First-principles data

Crystal & Space group & Case & Theory & Remark & ω$_{max}$(Γ) [cm^-1] & experiment \\
\hline
MoW$_{2}$Ta & #71 & at 8 GPa & HISS & without LO-TO splitting & 281 & - \\
NaRbAsH & #156 & on the lattice of CsNaAsH & GGA-PBEsol & without LO-TO splitting & 1907 & - \\
YRh2NiB & P4/mmm & +2% uniaxial strain along [100] & HSE & without LO-TO splitting & 516 & - \\
In4AsSb3 & Pmm2 & +1% biaxial strain in the (001) plane & r²SCAN & without LO-TO splitting & 200 & - \\
Ir$_{2}$HfMg & #225 & - & r²SCAN & without LO-TO splitting & 311 & - \\
GaN (gallium nitride) & #160 & at 2.5 GPa & r²SCAN & without LO-TO splitting & 734 & GaN (F-43m) at ambient pressure: highest zone-centre phonon = 552 cm⁻¹ \\
TiGaSi & Cmcm & +1.6% uniaxial strain along [010] & GGA-PBEsol & without LO-TO splitting & 402 & - \\
SnIn$_{2}$CaO$_{6}$ & #146 & - & HSE & without LO-TO splitting & 628 & - \\
ZnHg$_{3}$S$_{3}$Se & #156 & on the lattice of Cd3ZnS3Se & r²SCAN & without LO-TO splitting & 325 & - \\
Zn$_{3}$Pb$_{3}$Te$_{5}$Se & #8 & - & rVV10 & without LO-TO splitting & 219 & - \\
GaVZr & #129 & - & PET-OMAD-S (machine-learned potential) & without LO-TO splitting & 269 & - \\
SnCoCe$_{3}$ & #221 & - & GGA-PBEsol & without LO-TO splitting & 173 & - \\
Ag$_{5}$Hf & #123 & - & HSE & without LO-TO splitting & 155 & - \\
Xe (xenon) & #194 & at 4.5 GPa & r2SCAN+D3(BJ) & without LO-TO splitting & 102 & - \\
V6WMo & P4/mmm & - & PET-OMAD-S (machine-learned potential) & without LO-TO splitting & 297 & - \\
orthorhombic sodium tetrafluoroborate & - & at 4.5 GPa & GGA-PBEsol & without LO-TO splitting & 1112 & - \\
B2 AlIr & - & - & GGA-PBEsol & without LO-TO splitting & 294 & - \\
Nb$_{8}$AsP$_{7}$ & #35 & +1.6% biaxial strain in the (010) plane & r²SCAN & without LO-TO splitting & 379 & - \\
CsVBr6 & C2/m & on the lattice of CsVCl6 & PET-OMat-S (machine-learned potential) & without LO-TO splitting & 232 & - \\
CuAgF$_{6}$ & #148 & +1.2% biaxial strain in the (11-20) plane & HSE & without LO-TO splitting & 553 & - \\
ScMg$_{4}$Sr & #216 & +2.4% uniaxial strain along [110], other dimensions held & GGA-PBEsol & without LO-TO splitting & 313 & - \\
MoO2I2 & C2/c & at 6 GPa & r2SCAN+rVV10 & without LO-TO splitting & 875 & - \\
GaIn$_{3}$AsPSb$_{2}$ & #8 & - & r²SCAN & without LO-TO splitting & 330 & - \\
C (carbon) & #227 & +1.2% uniaxial strain along [111] & r²SCAN & without LO-TO splitting & 1320 & unstrained C (diamond, Fd-3m): highest zone-centre phonon = 1332 cm⁻¹ (single crystal, Raman) \\